[r²SCAN] GePd2Pt4Si2 (space group Immm), +1.5% uniaxial deformation along [010]: average volume per atom = 15.9 Å³/atom
[GGA-PBE] Si2W (space group Fm-3m) (remark: doubtful): DOS at the Fermi level = 0.725 states/eV per atom
[GGA-PBEsol] Mg6Se7Zn (space group R-3m): average volume per atom = 20.0 Å³/atom
[GGA-PBE] BaH2 (space group Fm-3m): frequency of the lowest Γ-point optical mode (negative values denote imaginary frequencies) = 512.9 cm-1, direction-averaged optical dielectric constant = 3.691
[DFT-LDA] As2Cl2VZr, two-dimensional (2D) nanosheet: N(E) within ~0.2 eV of E_F = 0.685 states/eV per atom
[Stillinger-Weber (force field)] CdS3Zn2 (space group P3m1), -2.4% uniaxial deformation along [1-100]: total energy per atom referenced to zero strain = 3.735 meV atom⁻¹, uniaxial stress σ (positive in tension) = -2.213 GPa
[DFT-LDA] MgP4Rh6 (space group P-6m2): calculated VBM–CBM gap = 0.00 eV
[DFT-LDA] Al2GaP2Sb (space group P3m1): average volume per atom = 22.7 Å³/atom
[PBE+U] CrF8K2V (space group P2/c): average volume per atom = 15.2 Å³/atom
[GGA-PBEsol] FeO6RuSc2 (space group R3): magnetic moment per atom = 0.39 μ_B/atom
[r²SCAN] Ru4GeSi3 (space group R3), +2.4% uniaxial strain along [0001]: calculated VBM–CBM gap = 0.21 eV
[SevenNet-l3i5 (machine-learned potential)] NbP2Ta (space group Pmma): bulk modulus K = 160 GPa
[PBE+D3(BJ)] Al2PAs (space group R3m): calculated min. direct gap = 2.105 eV
[MACE-MPA-0 (machine-learned potential)] CdCr6Ge (space group Pm-3), under biaxial strain of +0.8% in the (001) plane: total energy per atom referenced to zero strain = 1.394 meV atom⁻¹, mean in-plane stress (negative in compression) = 2.095 GPa
[GGA-PBEsol] Ag6CSe (space group P-6m2): N(E) within ~0.2 eV of E_F = 0.284 states/eV per atom
[PET-OMAD-S (machine-learned potential)] CuHf (space group Pm-3m): G_H = 31.68 GPa, Young's modulus (Voigt–Reuss–Hill average) = 87.70 GPa, relative energy vs. the Cm polymorph = 32.70 meV atom⁻¹, Poisson's ratio (Hill) = 0.384, longitudinal sound speed in the polycrystalline material = 3.703 km/s, v_t (polycrystal) = 1.605 km/s
[HSE03] KScTi2O6 (space group I-42m): calculated VBM–CBM gap = 3.23 eV
[r²SCAN+rVV10] Ge2SiSn (space group P3m1) (remark: doubtful: it includes the strain energy of another functional's geometry): formation enthalpy = 0.11 eV per atom
[DFT-LDA] Sr3Mn2O5Br2 (space group I4/mmm): magnetic moment per atom = 0.66 μ_B/atom
[GGA-PBEsol] InNbS4 (space group I-4): C13 = 12.66 GPa, C33 = 34.02 GPa, C44 = 11.98 GPa, Poisson's ratio (Hill) = 0.219, longitudinal sound speed in the polycrystalline material = 2.735 km/s, v_t (polycrystal) = 1.640 km/s
[DFT-LDA] vacancy-ordered double perovskite Cl6Rb2Te (remark: without LO-TO splitting): highest optical phonon frequency at Γ = 295 cm-1 [measured: highest zone-centre phonon 300 cm⁻¹ (powder, Raman)]
[GGA-PBE] AlAsAuBr (space group R3m): formation enthalpy = -0.35 eV per atom
[WC] orthorhombic GeTe: calculated VBM–CBM gap = 0.42 eV [measured: GeTe (amorphous): optical gap 0.5 eV (300 K, photon energy where absorption coefficient is 100 cm-1, optical absorption)]
[PET-OMat-S+D3(BJ) (machine-learned potential)] InGaSb2 (space group P3m1), +1% biaxial strain in the (0001) plane: frequency of the lowest Γ-point optical mode (negative values denote imaginary frequencies) = 28.88 cm-1